cubic PtAg$_3$ (Pm$\bar{3}$m) by GGA-PBEsol -> calculated bandgap 0.00 eV
wurtzite AlN by r²SCAN -> a-axis length 3.107 Å, unit-cell parameter c 4.978 Å, mass density 3.271 g/cm³, average nearest-neighbor distance 1.888 Å, min. N–1NN distance 1.888 Å, longest N bond length in the first coordination shell 1.900 Å [observed: a = 3.11 Å (hP4), density = 3.255 g/cm³]
rhombohedral IrCu (R$\bar{3}$m) by GGA-PBEsol -> density of electronic states g(E) within roughly 0.2 eV on either side of the Fermi level 1.150 states/eV per atom, ⟨v$_F$⟩ 3.791 10⁵ m/s, Voigt–Reuss–Hill shear modulus 111.4 GPa, isotropic Young's modulus in the Voigt–Reuss–Hill (VRH) scheme 294.0 GPa, single-crystal elastic constant C11 480.3 GPa, single-crystal elastic constant C12 207.4 GPa
hexagonal Cr$_3$SnGe$_2$ (P6/mmm) by GGA-PBEsol -> V/N 15.6 Å³ per atom
tetragonal VRhZn (P4/nmm) by r2SCAN+D3(BJ)-ATM -> V/N 13.3 Å³ per atom
monoclinic Cu$_2$ZnSiSSe$_3$ (Cm), (001) plane strained biaxially by -0.8% by GGA-PBEsol -> ΔE vs. the undeformed cell 0.713 meV/atom, mean in-plane stress (negative in compression) -0.724 GPa
orthorhombic Cs$_2$RbAgF$_4$ (Immm) by PET-MAD-S 1.6 (machine-learned potential) (remark: doubtful: the cell and its end members may not have kept one structure) -> ΔE$_{mix}$ vs. Immm Cs$_3$AgF$_4$ and Immm Rb$_3$AgF$_4$ 20.01 meV/atom
orthorhombic MoRu (Pmmn) by r2SCAN+rVV10 -> calculated bandgap 0.00 eV [observed: Mo0.5Ru0.5 (alloy): band gap = 0 eV (a metal, no gap)]
rhombohedral KRhTeSe (R3m) by PET-OMat-S (machine-learned potential) -> V/N 26.2 Å³ per atom
cubic Ca$_3$MgTe$_4$ (Pm$\bar{3}$m) by optB88-vdW -> heat of formation -1.58 eV/atom
rhombohedral Lu$_2$Ru$_3$Pt (R$\bar{3}$m) by vdW-DF (remark: doubtful: it includes the strain energy of another functional's geometry) -> heat of formation -0.53 eV/atom
cubic BaSrMnTeO$_6$ (F$\bar{4}$3m) by GGA-PBEsol (remark: not the ground state) -> K$_0$ 130 GPa
In2GaAl2Sb5 (R3m) by HISS -> V/N 31.0 Å³ per atom
orthorhombic AgSn (Pmma) by LDA (VWN) -> density of electronic states g(E) within roughly 0.2 eV on either side of the Fermi level 0.318 states/eV per atom, ⟨v$_F$⟩ 10.78 10⁵ m/s
orthorhombic Sc$_7$AlN$_8$ (Cmmm) by r2SCAN+rVV10 (remark: doubtful) -> effective mass of electrons 0.26 m₀
rhombohedral ZnIn$_2$S$_4$ (R3m), (0001) plane strained biaxially by +1% by rVV10 -> ΔE vs. the undeformed cell 1.652 meV/atom, mean in-plane stress (negative in compression) 1.089 GPa
tetragonal Sr$_2$AuSb (I4/mmm) by SOGGA -> V/N 29.0 Å³ per atom
In3GaBi4 (P-4m2) by GGA-PBEsol -> heat of formation 0.06 eV/atom
monoclinic ScVO$_4$ (P2/c) by r²SCAN (remark: doubtful: two programs disagree under PBEsol) -> static dielectric constant κ 63.9
D022 WNi$_3$, 5 GPa by GGA-PBEsol -> V/N 11.3 Å³ per atom
hexagonal YTeF (P6$_3$mc) by SCAN+rVV10 -> V/N 23.9 Å³ per atom
rhombohedral SrTiN$_2$ (R$\bar{3}$m), fixed SrHfN$_2$ cell by HSE -> calculated minimum vertical band gap 1.632 eV [observed: unstrained SrTiN2 (P4/nmm): band gap = 1.63 eV (polycrystal, optical absorption edge)]
tetragonal YAuZn$_2$Ge (I4mm) by AM05 -> heat of formation -0.55 eV/atom
hexagonal Li$_6$AgAuO$_2$ (P$\bar{6}$m2) by HSE -> lowest zone-center optical phonon frequency (negative if imaginary) -48.46 1/cm